Simulation summary

Formula, Space group, System, Method, Remark, Result, experimental value
spinel MgIn2O4, Fd-3m, -, DD-RSH-CAM with spin-orbit coupling, -, calculated energy gap 5.00 eV, -
cubic Ga3AlP4, "P-43m, No. 215", (110) surface plane, r2SCAN+rVV10, -, γ_surf 1.09 J m-2, -
Co3Pt7, C2/m, -, DFT-r2SCAN, -, G-modulus 96 GPa; Young's modulus E 255 GPa, -
Sr3TiO5, I4/mcm, -, "an independent-particle absorption spectrum (r2SCAN, shifted to HSE06's gap)", -, n at 589 nm (for ħω < direct E_g) 1.93; calculated energy of the absorption threshold above the fundamental gap 0.31 eV; birefringence Δn at 589 nm 0.041; refractive index at 589 nm 1.927, -
hexagonal LuCu4In, "P6_3mc, No. 186", (10-13) surface plane, DFT-r2SCAN, -, γ_surf 1.55 J m-2, -
orthorhombic TmPtGe2, "Immm, No. 71", -, DFT-r2SCAN, -, mean interband contribution to Im ε between 800 and 2500 nm 21.3; mean absorption cross section per unit volume of a small sphere in water at wavelengths from 700 to 1350 nm 5.9 μm² per μm³; mean absorption cross section per unit volume of a small sphere in water at wavelengths from 400 to 700 nm 12.2 μm² per μm³, -
tetragonal AcAgOS, "P4/nmm, No. 129", element: Ag, "r2SCAN, harmonic", -, "min ω_opt(Γ) (r2SCAN, < 0 if imaginary) 37 cm-1; highest optical phonon frequency at the Gamma point calculated with r2SCAN without LO/TO splitting 449 cm-1; DFT (r2SCAN) frequency of the lowest-lying period-doubling lattice mode (imaginary taken as negative) 28 cm-1; frequency of the leading phonon instability in r²SCAN (negative, 0 if no mode is unstable) 0 cm-1; phonon cutoff frequency from r2SCAN 523 cm-1; r2SCAN phonon frequency averaged over all modes 183 cm-1", -
SrAl2Si2O8, C2/c, -, DFT-r2SCAN, -, bulk elastic modulus 91 GPa, "bulk modulus = 84 GPa (monoclinic feldspar, single crystal, single-crystal XRD in diamond-anvil cell)"
B2 YCd, -, -, DFT-r2SCAN, -, bulk elastic modulus 62 GPa, -
tetragonal Sr2MnZn2As2O2, "I4/mmm, No. 139", (107) surface plane, DFT-r2SCAN, -, γ_surf 0.79 J m-2, -
orthorhombic Y2Te5, "Cmcm, No. 63", -, DFT-r2SCAN, -, magnetic moment 0.00 μB/atom, -
zavaritskite (bismuth oxide fluoride), "P4/nmm, No. 129", -, the Bethe-Salpeter equation for an X-ray absorption spectrum (on r2SCAN's bands), -, X-ray absorption cross section at the first maximum of the oxygen K edge from the Bethe–Salpeter equation 3.43 Mb, -
tetragonal CaGeN, "P4/nmm, No. 129", -, DFT-r2SCAN, "without scattering by electrons; metallic, and in good metals electrons carry most of the heat; the lattice part leaves out scattering by electrons, so may be too high", "electronic part of the thermal conductivity at 300 K derived from the electrical resistivity via the W–F law 34.00 W/(m·K); κ_lat along the a axis at 300 K from the phonon Boltzmann equation in r2SCAN 5.96 W/(m·K); b-axis lattice thermal conductivity at 300 K from the Boltzmann transport equation with r2SCAN 5.96 W/(m·K); κ_L along c at 300 K (r2SCAN-BTE) 6.86 W/(m·K); isotopically pure average lattice thermal conductivity at 300 K (r2SCAN, BTE) 6.52 W/(m·K); largest principal value of the r2SCAN BTE lattice thermal conductivity tensor at 300 K 6.86 W/(m·K)", -
CuAl2-type Ta2Ni, "I4/mcm, No. 140", -, "Eliashberg theory (on r2SCAN's linear response, with PBEsol's spin-orbit correction)", -, "clean-limit coherence length (r2SCAN, with any SOC correction) 156 nm; electron–phonon coupling constant times mean square phonon energy (r2SCAN, including any spin–orbit correction) 166 meV²; ω_log (r2SCAN, with any SOC correction) 14.5 meV", -
Sc6Ir2O, Fm-3m, -, "r2SCAN, with independent particles", -, "extinction coefficient κ of the film at a wavelength of 248 nm 2.13; n (film, λ = 248 nm) 1.73", -
tetragonal SrTi2Nb2O6, "P4/mmm, No. 123", -, r2SCANh, -, mass density 5.80 g/cm^3; E_hull (compound itself excluded from the hull) 40 meV/atom, -